Computed values

rhombohedral Ti3V3Pd2 (space group R32) by DFT-r2SCAN => mean Ti Bader volume 11.3 Å^3, mean V Bader volume 13.7 Å^3, mean Pd Bader volume 22.7 Å^3
monoclinic Rh2IrSe6 (space group C2/m) by DFT-r2SCAN => V/N 19.3 Å³ per atom
hexagonal BaInGa (space group P-6m2) by DFT-r2SCAN => barium 5p occupation number per atom 6.0, occupied Ba 5p band center relative to the Fermi level -13.82 eV, indium 5s occupation number per atom 1.2, occupied In 5s band center relative to the Fermi level -5.60 eV, indium 5p occupation number per atom 2.5, occupied In 5p band center relative to the Fermi level -1.97 eV
cubic YNi3Co4O12 (space group Im-3) by r2SCAN+U => oxygen 2p occupation number per atom 5.0, occupied O 2p band center relative to the valence band maximum -3.47 eV
orthorhombic Ti2InB2 (space group Cmmm) by DFT-r2SCAN => density of states at the Fermi level 0.39 per eV per atom
triclinic C14H14F2N2NiO10S2 (space group P-1) by r2SCAN+rVV10 => V/N 9.6 Å³ per atom [lab value: volume 10.09 Å³/atom (150 K, diffraction)]
trigonal Ti8Ga4CN3 (space group P-3m1) by DFT-r2SCAN => shear modulus 120 GPa, elastic modulus 289 GPa, Poisson's ratio ν 0.21, mass per unit volume 5.69 g/cm³, hydrostatic bulk modulus 166 GPa, universal anisotropy index A^U 0.05
Zr2Co3Ga4 (space group Fmmm) by DFT-r2SCAN => first-neighbor distance r(Co–Ga) 2.44 Å, first-neighbor distance r(Zr–Co) 2.92 Å
tetragonal SrPdAgSb2 (space group P4/nmm), 121Sb Mössbauer spectrum by DFT-r2SCAN => average isomer shift relative to InSb 0.10 mm/s
RbAsTe2 (space group P1) by r2SCAN+rVV10 => tellurium 5s occupation number per atom 1.9, occupied Te 5s band center relative to the valence band maximum -10.62 eV, tellurium 5p occupation number per atom 4.4, occupied Te 5p band center relative to the valence band maximum -2.09 eV
Ba2Ir2Ga (space group C2/c) by DFT-r2SCAN => mean Bader charge on barium atoms 1.16 e, mean Bader charge on iridium atoms -1.24 e, mean Bader charge on gallium atoms 0.17 e
tetragonal CaAgAl3 (space group I4mm) by DFT-r2SCAN => worst-axis resistivity scaling figure of merit ρ0 × λ 15.7 ×10⁻¹⁶ Ω m²
orthorhombic LaSnGe (space group Cmcm) by DFT-r2SCAN => interband part of Im ε(ω) at a photon energy of 0.5 eV 35, interband part of Im ε(ω) at a photon energy of 0.75 eV 38, interband part of Im ε(ω) at a photon energy of 1 eV 25, interband part of Im ε(ω) at a photon energy of 1.25 eV 20, interband part of Im ε(ω) at a photon energy of 1.5 eV 20, interband part of Im ε(ω) at a photon energy of 2 eV 14
monoclinic Bi5Rh2O12 (space group C2/m) by DFT-r2SCAN => mean Bader charge on bismuth atoms 2.04 e, mean Bader charge on rhodium atoms 1.59 e, mean Bader charge on oxygen atoms -1.11 e
monoclinic Cs2RhCl4F2 (space group C2/m) by r2SCAN+rVV10 => V/N 26.7 Å³ per atom
monoclinic K2Pu2HfSe6 (space group C2/m) by r2SCAN+rVV10 => computed E_gap 0.88 eV